First-principles data

chalcopyrite CdSiAs2
functional: revPBE+D3
E_form: -0.04 eV/atom
experimental value: formation enthalpy -74.5 kJ/mol

EuBiW2O9 (space group No. 62), on the r2SCAN structure
functional: HISS
theoretical band gap: 4.16 eV

perovskite KCoF3 (space group No. 221)
functional: r2SCAN-L
Co spin moment: 2.54 Bohr magnetons
experimental value: ordered moment 3.3 μB (perovskite, for Co)

BeAl2O4 (space group Pnma)
functional: vdW-DF2
E_form: -3.30 eV/atom
experimental value: formation enthalpy -549.4 kcal/mol (298 K)

orthorhombic Cu2ZnSiS4, on the r2SCAN structure
functional: LC-ωPBE
theoretical band gap: 7.62 eV
experimental value: band gap 3.04 eV (orthorhombic, wurtzite-derived)

C14 HfMn2 (space group P63/mmc)
functional: revTPSS
Hf spin moment: 0.11 Bohr magnetons
Mn spin moment: 1.13 Bohr magnetons

MnPSe3 (space group No. 148)
functional: revTPSS
remark: it relaxed far from the starting structure
E_form: -0.30 eV/atom

Tb3Fe5O12 (space group Ia-3d)
functional: r2SCAN+rVV10
B0: 173 GPa

half-Heusler ZrNiSn (space group No. 216)
functional: vdW-DF3-opt2
cell volume per atom: 19.0 Å^3/atom
experimental value: volume 19.04 Å³/atom (diffraction)

NaCl-type YbP
functional: r2SCAN+rVV10
crystal cohesive energy: 4.36 eV/atom

perovskite YTiO3 (space group Pnma)
functional: BLYP
Ti spin moment: 0.66 Bohr magnetons
experimental value: ordered moment 0.77 μB (powder, for Ti, low temperature, neutron diffraction)

A15 Nb3Sn
functional: DFT (LDA)
B0: 187 GPa
experimental value: bulk modulus 165 GPa (A15, 35 K, adiabatic)

corundum-type V2O3 (space group R-3c)
functional: B3LYP
theoretical band gap: 2.26 eV
experimental value: V2O3 (phase not stated): band gap 0.66 eV (70 K)

Pd2Ga (space group No. 62)
functional: revTPSS
cell parameter a: 5.441 Å
lattice parameter b: 4.056 Å
c-axis length: 7.771 Å
experimental value: a = 5.493, b = 4.064, c = 7.814 Å (diffraction, on the paper's own axes)

GaNb4S8 (space group No. 216)
functional: BLYP
cell volume per atom: 20.9 Å^3/atom
experimental value: volume 19.15 Å³/atom (50 K, diffraction)

ErFeO3 (space group Pnma)
functional: r2SCAN+U
remark: 4f levels left out
theoretical band gap: 2.70 eV
experimental value: ErFeO3 (Pnma): band gap 2.1 eV (nanostructure)

Li2In2SiSe6 (space group No. 9)
functional: r2SCANh
E_form: -0.94 eV/atom

cubic spinel CdIn2O4, on the r2SCAN structure
functional: an optimally tuned hybrid with spin-orbit coupling
theoretical band gap: 2.98 eV

β-brass (CuZn) (space group No. 221)
functional: vdW-DF3-opt2
P-wave velocity: 4.44 km/s
S-wave velocity VS: 1.94 km/s
Debye temperature (ΘD): 244 K
experimental value: Debye temperature 299 K

wurtzite MgTe (space group P63mc)
functional: PBE0
cell volume per atom: 33.8 Å^3/atom
experimental value: volume 33.00 Å³/atom (diffraction)

rock-salt YbSe
functional: rev-vdW-DF2
modulus of elasticity in shear (isotropic): 42.2 GPa
polycrystalline elastic modulus E: 101 GPa
orientation-averaged Poisson's ratio: 0.199
C11: 150 GPa
C12: 8.7 GPa
C13: 8.7 GPa

olivine Tm2ZnS4
functional: optB88-vdW
cell volume per atom: 23.2 Å^3/atom
experimental value: volume 23.21 Å³/atom (diffraction)

bcc Fe (space group No. 229)
functional: BLYP
P-wave velocity: 5.71 km/s
S-wave velocity VS: 2.87 km/s
Debye temperature (ΘD): 419 K
experimental value: longitudinal speed of sound 5960 m/s (298 K, Armco iron), transverse speed of sound 3240 m/s (293 K), Debye temperature 453 K (calorimetric, fit to whole heat capacity curve)

CsTbCdSe3 (space group No. 63)
functional: r2SCAN+rVV10
cell parameter a: 4.254 Å
lattice parameter b: 15.818 Å
c-axis length: 11.094 Å
experimental value: a = 4.261, b = 15.832, c = 11.11 Å (153 K, diffraction, on the paper's own axes)